First-principles data

Task: estimate the MACE-MPA-0+D3(BJ) (machine-learned potential) result for LiNbS3 [R3c].
Answer: volume per atom 18.4 Å³/atom

Q: What does PBE give for Pb4SnSe5 [I4/mmm] (+2% biaxial strain in the (001) plane)?
A: The volume per atom is 30.7 Å³/atom.

Q: What does PBEsol give for Hf4CN2 [Cmme] (+0.8% biaxial strain in the (001) plane)?
A: The volume per atom is 13.4 Å³/atom.

Q: What does PBE give for cubic SrRuO3 [Pm-3m] (remark: not the ground state)?
A: The volume per atom is 12.5 Å³/atom.
Measurements on SrRuO3 (Pnma) find a volume of 12.08 Å³/atom (diffraction).